When BiMg2VO6 (Pnma) is calculated with PBE+U, the formation enthalpy is -2.5 eV per atom. We ran PBE0 on Cs2HgSn3S8 (P212121) and found that its formation enthalpy is -0.7 eV per atom. When rubidium-intercalated graphite (RbC8) is calculated with HSE06, the a-axis length is 4.945 Å, the length of lattice vector b is 8.565 Å and the lattice parameter c is 22.543 Å. In experiments on it, a = 4.926, b = 8.532, c = 22.471 Å (X-ray diffraction, on the paper's own axes). When EuF2 (Fm-3m) is calculated with revPBE+D3, the single-crystal elastic constant C33 is 107 GPa, the single-crystal elastic constant C44 is 25.0 GPa and the single-crystal elastic constant C66 is 25.0 GPa. As measured, it has a C44 of 31.7 GPa (fluorite, single crystal, 77 K, ultrasonic). We ran optB88-vdW on C14 Cr2Ti (P63/mmc) and found that its single-crystal elastic constant C33 is 290 GPa, its single-crystal elastic constant C44 is 49.5 GPa and its single-crystal elastic constant C66 is 81.5 GPa. We ran G₀W₀@r2SCAN on NiWO4 (nickel(II) tungstate) (P2/c) (on the r2SCAN+U structure) and found that its calculated band-gap energy is 3.5 eV. In experiments on it, the band gap is 3.0 eV (monoclinic wolframite, powder, 300 K, optical absorption). We ran DD-RSH-CAM with spin-orbit coupling on SrMgF4 (P21) (on the r2SCAN structure) and found that its calculated band-gap energy is 13.4 eV. When TbN (terbium mononitride) (Fm-3m) is calculated with HSE06+D3, the single-crystal elastic constant C33 is 390 GPa, the single-crystal elastic constant C44 is 132 GPa and the single-crystal elastic constant C66 is 132 GPa. We ran vdW-DF3-opt2 on cubic perovskite caesium calcium chloride and found that its formation enthalpy is -2.5 eV per atom. We ran r2SCAN on Pd3Si (Pnma) and found that its formation enthalpy is -0.6 eV per atom. Experiment gives Pd3Si (Pnma) a formation enthalpy of -252.3 kJ/mol, or -0.65373 eV/atom. We ran rVV10 on rutile NiF2 (P42/mnm) and found that its shear modulus (isotropic average) is 35.9 GPa, its E (polycrystalline average) is 97.9 GPa, its Poisson's ratio of a randomly oriented polycrystal is 0.362, its single-crystal elastic constant C11 is 133 GPa, its single-crystal elastic constant C12 is 114 GPa and its single-crystal elastic constant C13 is 92.2 GPa. When it is measured, the shear modulus is 45.9 GPa (rutile, 300 K, Hill average from single-crystal elastic constants, ultrasonic pulse), the Poisson's ratio is 0.331 (rutile, 300 K, Hill average from single-crystal elastic constants, ultrasonic pulse), the C11 is 145 GPa (300 K, ultrasonic pulse superposition), the C12 is 110.4 GPa (300 K, ultrasonic pulse superposition) and the C13 is 90.9 GPa (300 K, ultrasonic pulse superposition). When BiCu3O8Se2Cl francisite is calculated with PBE+D3, the site-resolved spin magnetic moment of Cu is 0.57 Bohr magnetons. When BiVO8Se2 (P21/c) is calculated with HSE06, corrected for spin-orbit coupling (remark: it relaxed far from the starting structure), the calculated band-gap energy is 3.9 eV. We ran HSE06+D3 on MgCr2O4 (magnesium chromite) (Cmcm) (remark: in its own antiferromagnetic order) and found that its magnetization M is 0.0 μB/atom. When VAgCs2S4 (Fddd) is calculated with LAK, the volume is 32 Å³/atom. Experimentally, it has a volume of 30.87 Å³/atom (diffraction). We ran r2SCAN on rock salt calcium monotelluride (Fm-3m) and found that its formation enthalpy is -1.9 eV per atom. In experiments on it, the formation enthalpy is -263.6 kJ/mol (B1, 298.15 K). When cubic Mo4GaS8 is calculated with RPBE, the site-resolved spin magnetic moment of Mo is 0.16 Bohr magnetons. When ilmenite ferrous titanate is calculated with r2SCAN+D3, the single-crystal elastic constant C33 is 267 GPa, the single-crystal elastic constant C44 is 60.2 GPa and the single-crystal elastic constant C66 is 90.4 GPa. We ran r2SCAN0 on columbite manganese(II) niobate and found that its calculated minimum direct band gap is 5.01 eV. When K2Mo3O10 (C2/c) is calculated with PBE0, the ion-clamped dielectric constant is 2.85. We ran optB88-vdW on cotunnite-type barium dibromide and found that its calculated minimum direct band gap is 4.21 eV. When α-quartz-type GaAsO4 (P3121) is calculated with LDA, the a-axis length is 4.896 Å and the lattice parameter c is 11.299 Å. Measurements on it find a = 4.986, c = 11.375 Å (α-quartz structure, 173 K, diffraction). We ran BLYP on Nb2K4S11 (Pca21) and found that its a-axis length is 13.912 Å, its length of lattice vector b is 7.712 Å and its lattice parameter c is 19.057 Å. Measurements on it find a = 13.107, b = 7.471, c = 17.966 Å (293 K, diffraction, on the paper's own axes). When β-K2SO4-type dibarium silicate is calculated with r2SCAN, the a-axis length is 7.551 Å, the length of lattice vector b is 5.819 Å and the lattice parameter c is 10.277 Å. Experimentally, it has a = 7.507, b = 5.811, c = 10.22 Å (powder XRD, on the paper's own axes).